First-principles data

With r2SCAN, we obtain for ordered In0.5Al0.5N (P-6m2) (pressurized to 4 GPa) a mean atomic volume of 12.3 A^3/atom. With LDA, we obtain for NbAs (I41md) (-1% biaxial strain in the (110) plane) an energy relative to the unstrained structure of 4.568 meV per atom and a direction-averaged in-plane stress σip (positive for tension) of -4.444 GPa. Calculations on ordered In0.6Al0.4P (R3m) with PBE yield a mean atomic volume of 24.1 A^3/atom. Calculations on hcp elemental cadmium with r2SCAN yield a mean atomic volume of 21.8 A^3/atom. Experimentally, it has a volume of 21.59 Å³/atom (diffraction). With PBEsol, we obtain for Sc2YN3 (I4/mmm) (-0.8% biaxial strain in the (001) plane) an ε⊥ (normal to the (001) plane) of 0.392 %. Calculations on AgCs3O (P6_3/mmc) (-2% equibiaxial strain in (10-10)) with LDA yield an energy relative to the unstrained structure of 2.962 meV per atom and a direction-averaged in-plane stress σip (positive for tension) of -0.700 GPa. With MACE-MPA-0+D3(BJ) (machine-learned potential), we obtain for sodium metaniobate (Amm2) a formation energy per atom of -2.59 eV per atom. Experiment gives NaNbO3 (orthorhombic, Pbcm) a formation enthalpy of -1287 kJ/mol, or -2.668 eV/atom (298 K). Calculations on Mo2GaLiO8 (P-1) (-3.6% biaxial strain parallel to (010), zero out-of-plane strain) with PBEsol yield an energy relative to the unstrained structure of 14.12 meV per atom and a direction-averaged in-plane stress σip (positive for tension) of -5.320 GPa. With PBE, we obtain for FeBi2AlO6 (R3) a mean atomic volume of 12.4 A^3/atom. With PBE+D3(BJ), we obtain for BiSbSe2Te (R3m) a mean atomic volume of 28.9 A^3/atom. With PBEsol, we obtain for TiNbO4 (I-4m2) a DOS within ~0.2 eV of EF of 0.601 states/eV per atom, a spin polarization ratio near the Fermi energy of 69.83 % and a largest local magnetic moment (spin contribution) of 0.456 μ_B. With PBEsol, we obtain for InScYN3 (P3m1) (+4.5% [11-20]/[1-100] shear strain) a mh* (harmonic average over directions) of 0.446 m0. With PBE, we obtain for columbium carbide (P6_3/mmc) a formation energy per atom of -0.51 eV per atom. Measurements on NbC (Fm-3m) find a formation enthalpy of -140.4 kJ/mol (298 K). With PBE, we obtain for α-anhydrous cadmium sulfate (-1.5% equibiaxial strain in (001)) a longest O bond length in the first coordination shell of 1.512 angstrom and an ε⊥ (normal to the (001) plane) of 1.548 %. With PBEsol, we obtain for ordered Cd0.5Zn0.5O (Pmc2_1) (+0.75% equibiaxial strain in (010)) a calculated band gap of 0.00 eV. With PBE+D3(BJ), we obtain for ordered InSe0.625S0.375 (P3m1) a formation energy per atom of -0.52 eV per atom. Calculations on boron nitride (P-6m2) (-0.8% equibiaxial strain in (0001)) with rev-vdW-DF2 yield a unit cell dimension a of 2.490 angstrom, a lattice parameter c of 6.475 angstrom, a calculated density of 2.370 g/cm3, an average nearest-neighbor distance ⟨dNN⟩ of 1.438 angstrom, a shortest N–neighbor distance in the first coordination shell of 1.438 angstrom and a longest N bond length in the first coordination shell of 1.438 angstrom. In the lab, unstrained BN (phase not stated) shows a density of 2.25 g/cm³ (300 K). In the lab, unstrained BN (α-BN, graphite type, P-6m2) shows a = 2.504, c = 6.674 Å. With LDA, we obtain for MgCo2 (P63/mmc) (no spin) a mean atomic volume of 11.8 A^3/atom. With PBE, we obtain for SnBi (Fm-3m) (uniaxially strained by +1% along [110]) (remark: doubtful: the k-mesh, or the interpolation on it, may be too coarse) a DOS within ~0.2 eV of EF of 0.623 states/eV per atom and an average electron speed at the Fermi level of 12.51 10⁵ m/s. With GW (G0W0@PBE), we obtain for AlGaBAs3 (P3m1) (-0.8% equibiaxial strain in (0001)) a calculated smallest direct gap of 0.809 eV. Calculations on TaZrC2 (R-3m) (+4.5% [1-100]/[0001] shear strain) with revTPSS yield a DOS within ~0.2 eV of EF of 0.282 states/eV per atom, an average electron speed at the Fermi level of 7.206 10⁵ m/s, an energy relative to the unstrained structure of 18.22 meV per atom and a shear stress of 10.87 GPa. Calculations on gamma′-Fe4C (Pm-3m) with PET-OMat-S (machine-learned potential) yield a compression modulus of 200 GPa. Calculations on LuYLa2O6 (Pm) (uniaxially strained by -3.6% along [010]) with PBE yield a unit cell dimension a of 6.037 angstrom, a lattice constant b of 3.718 angstrom, a lattice parameter c of 6.680 angstrom, a calculated density of 7.063 g/cm3, an average nearest-neighbor distance ⟨dNN⟩ of 2.294 angstrom and a shortest Y–neighbor distance in the first coordination shell of 2.220 angstrom. Calculations on a sheet of ReSTe with RPBE (remark: doubtful) yield a vacuum work function of 3.73 eV. Calculations on GaInBSb3 (P3m1) with PET-OMAD-S (machine-learned potential) (remark: without LO-TO splitting) yield a top zone-centre optical mode of 530 cm^-1. With LDA, we obtain for VTaS5 (Pmm2) a DOS within ~0.4 eV of EF of 0.641 states/eV per atom, a spin polarization ratio near the Fermi energy of 7.07 % and a largest local magnetic moment (spin contribution) of 0.392 μ_B. Calculations on TaTiCrN3 (P-3m1) with LDA yield a DOS within ~0.4 eV of EF of 0.485 states/eV per atom, a spin polarization ratio near the Fermi energy of 3.21 % and a largest local magnetic moment (spin contribution) of 1.697 μ_B. Calculations on InGa5PAs5 (P3m1) with PBE+D3 (remark: doubtful: it includes the strain energy of another functional's geometry) yield a formation energy per atom of -0.32 eV per atom. With LDA, we obtain for hexagonal rhenium diboride (pressurized to 2 GPa) a mean atomic volume of 8.8 A^3/atom. In experiments on ReB2 (P63/mmc) at ambient pressure, the volume is 9.08 Å³/atom (diffraction). Calculations on GaInSSe (P3m1) (-3% equibiaxial strain in (0001)) with PBE+D3(BJ) yield a mean atomic volume of 24.2 A^3/atom. With PET-OMat-S (machine-learned potential), we obtain for Al8EuCa (Cmmm) (remark: without LO-TO splitting) a top zone-centre optical mode of 387 cm^-1. Calculations on ordered PbSe0.25Te0.75 (R-3m) (uniaxially strained by +1.5% along [11-20]) with GFN1-xTB (tight binding) yield a mean atomic volume of 29.1 A^3/atom.